First-principles data

According to PBEsol, GeTiO4 in Cmmm (remark: without LO-TO splitting) has a highest-frequency Γ mode without LO–TO splitting of 799 1/cm.
At the Tersoff (force field) level, GeSi7 in Amm2 (remark: without LO-TO splitting) shows a highest-frequency Γ mode without LO–TO splitting of 528 1/cm.
At the MACE-MPA-0 (machine-learned potential) level, InCu₂Sb in Pmma, No. 51 (remark: without LO-TO splitting) shows a highest-frequency Γ mode without LO–TO splitting of 213 1/cm.
At the RPBE level, cubic perovskite MgKF₃ in Pm3̄m, No. 221 (biaxial ε∥ = -0.5%, (110) plane) (remark: without LO-TO splitting) shows a highest-frequency Γ mode without LO–TO splitting of 392 1/cm. When MgKF3 (Pm-3m) is measured, the highest zone-centre phonon is 457 cm⁻¹ (at room temperature, by far-infrared reflectivity, on a single crystal).
According to PBEsol, a sheet of ZrTiTe4 (+1.2% biaxial strain in its plane) (remark: without LO-TO splitting) has a highest-frequency Γ mode without LO–TO splitting of 246 1/cm.
According to PBEsol, ordered Sn₀.₂₅Si₀.₇₅ in P4̄m2, No. 115 (remark: without LO-TO splitting) has a highest-frequency Γ mode without LO–TO splitting of 454 1/cm.
At the PET-OMat-S (machine-learned potential) level, GaSc₂N₃ in I4/mmm, No. 139 (keeping the Sc₂InN₃ lattice) (remark: without LO-TO splitting) shows a highest-frequency Γ mode without LO–TO splitting of 555 1/cm.
According to EAM (force field), Co₇Fe₃ in Amm2, No. 38 (remark: without LO-TO splitting) has a highest-frequency Γ mode without LO–TO splitting of 310 1/cm.
According to MEAM (force field), hcp Pd in P63/mmc (+6.75% shear strain between [1-100] and [0001]) (remark: without LO-TO splitting) has a highest-frequency Γ mode without LO–TO splitting of 201 1/cm.
According to rVV10, TaGe in F4̄3m, No. 216 (remark: without LO-TO splitting) has a highest-frequency Γ mode without LO–TO splitting of 234 1/cm.
At the PBEsol level, cubic GaLaO₃ (at 2 GPa) (remark: without LO-TO splitting) shows a highest-frequency Γ mode without LO–TO splitting of 671 1/cm.
At the MEAM (force field) level, hexagonal close-packed Ti (ε = +1.5% along [11̄00], all other strain components zero) (remark: without LO-TO splitting) shows a highest-frequency Γ mode without LO–TO splitting of 251 1/cm.
At the PET-MAD-S 1.6+D3(BJ) (machine-learned potential) level, AlTlPAs in P3m1, No. 156 (remark: without LO-TO splitting) shows a highest-frequency Γ mode without LO–TO splitting of 377 1/cm.
At the PBEsol level, ordered CsPbCl₁.₅Br₁.₅ in Pmmm, No. 47 (remark: without LO-TO splitting) shows a highest-frequency Γ mode without LO–TO splitting of 212 1/cm.
According to PET-OMat-S (machine-learned potential), SnBaS₂ in R3̄m, No. 166 (remark: without LO-TO splitting) has a highest-frequency Γ mode without LO–TO splitting of 218 1/cm.
According to LDA, SnZnO₂ in P4/nmm, No. 129 (remark: without LO-TO splitting) has a highest-frequency Γ mode without LO–TO splitting of 584 1/cm.
According to PBEsol+D3, SrMgSe2 in R-3m (+1.5% biaxial strain in the (0001) plane, other dimensions held) (remark: without LO-TO splitting) has a highest-frequency Γ mode without LO–TO splitting of 254 1/cm.
According to PET-OMAD-S (machine-learned potential), AuAg₂Mg in Fm3̄m, No. 225 (remark: without LO-TO splitting) has a highest-frequency Γ mode without LO–TO splitting of 223 1/cm.
According to PBEsol, PtZrSi in Pnma, No. 62 (remark: without LO-TO splitting) has a highest-frequency Γ mode without LO–TO splitting of 384 1/cm.
According to vdW-DF-cx, WO₃ in Pm3̄m, No. 221 (uniaxially strained by -1.5% along [001]) (remark: without LO-TO splitting) has a highest-frequency Γ mode without LO–TO splitting of 658 1/cm.
At the MACE-MPA-0 (machine-learned potential) level, SnPbTe₂ in R3̄m, No. 166 (remark: without LO-TO splitting) shows a highest-frequency Γ mode without LO–TO splitting of 106 1/cm. Experimentally, Pb0.5Sn0.5Te (alloy, cubic rocksalt, Fm-3m) has a highest zone-centre phonon of 41.13 cm⁻¹ (300 K, inelastic neutron scattering).
According to PBEsol, hcp Cu (remark: without LO-TO splitting) has a highest-frequency Γ mode without LO–TO splitting of 260 1/cm.
At the LDA level, SrSe in Fm3̄m, No. 225 (remark: without LO-TO splitting) shows a highest-frequency Γ mode without LO–TO splitting of 144 1/cm. In experiments on it, the zone-centre TO phonon is 141 cm⁻¹.
At the GFN1-xTB (tight binding) level, ordered Ge₀.₂₅Si₀.₇₅ in P3m1, No. 156 (at 0.5 GPa) (remark: without LO-TO splitting) shows a highest-frequency Γ mode without LO–TO splitting of 450 1/cm. In the lab, Ge0.25Si0.75 (diamond-type random alloy, Fd-3m) shows a highest zone-centre phonon of 502 cm⁻¹ (film, 300 K, Raman scattering).